Computed values

| Crystal | Symmetry | Case | Method | Remark | V/N [Å³ per atom] | experiment |
|---|---|---|---|---|---|---|
| AlB2N3 | Imm2, no. 44 | external pressure of 6 GPa | BEEF-vdW | - | 7.2 | - |
| ordered Zn0.5Hg0.5PbO3 | R3, no. 146 | - | r2SCAN50 | - | 12.5 | - |
| ordered Ba0.5Sr0.5LaPt4 | Immm, no. 71 | - | DFT-HSE06 | - | 24.0 | - |
| MnTe | Cmc21 | - | MACE-MPA-0 (machine-learned potential) | doubtful | 33.3 | MnTe (P63/mmc): volume 25.08 Å³/atom (diffraction) |
| ordered LiAl0.5Ga0.5I4 | C2, no. 5 | uniaxial [001] strain of -0.75% | DFT-PBEsol | - | 38.8 | - |
| Ti2PdPtZn2In2 | P-4m2, no. 115 | - | PET-OMat-S (machine-learned potential) | - | 16.9 | - |
| GeGaSbSe | P3m1 | - | HSE06+D3(BJ) | - | 25.8 | - |
| Sc2AlN3 | Immm, no. 71 | external pressure of 2.5 GPa | DFT-r2SCAN | - | 10.4 | - |
| In2GaSe3 | C2/m, no. 12 | - | rVV10 | - | 28.7 | - |
| Ba2AlTaO6 | Fm-3m | - | r2SCAN+D3(BJ)-ATM | - | 12.6 | - |
| B3N2As | I-4m2 | -2.4% uniaxial strain along [001] | GFN1-xTB (tight binding) | - | 8.1 | - |
| ZrCo2Sn | I4/mmm | - | DFT-r2SCAN | - | 15.3 | ZrCo2Sn (Fm-3m): volume 15.13 Å³/atom (diffraction) |